Computed values

Formula & Symmetry & Functional & Remark & Result & experiment \\
\hline
CaMn$_2$Bi$_2$ & No. 11 & r2SCAN & not the ground state & N(E) within ~0.4 eV of E$_F$ 0.391 states/eV per atom; spin polarisation near the Fermi level 18.73 %; G$_{VRH}$ 23.13 GPa; modulus of elasticity (Hill average) 59.01 GPa; largest local magnetic moment (spin contribution) 4.338 μB; ν (Hill average) 0.276 & CaMn2Bi2 (trigonal CaAl2Si2-type, P-3m1): ordered moment 3.85 μB (for Mn, neutron diffraction) \\
CdSnHg$_2$Se$_4$ & No. 31 & HSE12s & - & calculated band gap E$_g$ 1.37 eV & - \\